Computed values

According to r2SCAN, ordered KAuSe₀.₇₅S₀.₂₅ (Pm, No. 6) has a hole eff. mass (directional harmonic avg.) of 1.883 m_e, a max. Γ phonon freq. (computed cell) of 325.3 cm⁻¹ and an E_mix (ref. KAuS and KAuSe, both Pnma) of 1.392 meV per atom.
According to r2SCAN, ScZrO (P4/nmm, No. 129) has a bulk resistivity × MFP, c direction of 11.63 10⁻¹⁶ Ω m².
According to WC, cubic ReO3 (Pm-3m) has an average volume per atom of 13 A^3/atom. Measurements on it find a volume of 13.02 Å³/atom (diffraction).
At the optB86b-vdW+U level, Pb6SiO8 (F-43m) shows an average volume per atom of 20 A^3/atom.
At the MACE-MPA-0 (machine-learned potential) level, TiMoCN (P6̄, No. 174) shows an average volume per atom of 11 A^3/atom.
At the PET-MAD-S 1.6 (machine-learned potential) level, K₂SCl₄IBr (I4, No. 79) shows an average volume per atom of 29 A^3/atom.
According to PBEsol, Ba₂ScO₃Cl (P4/nmm, No. 129) has a low-frequency dielectric constant of 18.
According to PBEsol, Heusler Rh2CuSn (Fm-3m) (remark: without LO-TO splitting) has a maximum zone-center phonon frequency (no LO-TO splitting) of 214 cm⁻¹.
At the WC level, BaCu₂Sn₂ (C2/m, No. 12) shows an average volume per atom of 23 A^3/atom.
At the PBEsol level, IrBiS (Pca21) shows a hole eff. mass (directional harmonic avg.) of 0.464 m_e, an isotropic shear modulus μ (Hill approximation) of 80.08 GPa, a Hill Young's modulus EH of 203.3 GPa, a Poisson's ratio (Hill) of 0.270 and a polycrystalline longitudinal elastic wave velocity vl of 4.523 km s⁻¹.
At the PET-MAD-S 1.6 (machine-learned potential) level, CdZnS2 (P3m1) shows an E_form of -0.9 eV/atom.
According to PBEsol+D3, RbAgGaF₅ (Pmmm, No. 47) (in the RbKGaF₅ lattice) has a theoretical direct band gap of 2.920 eV.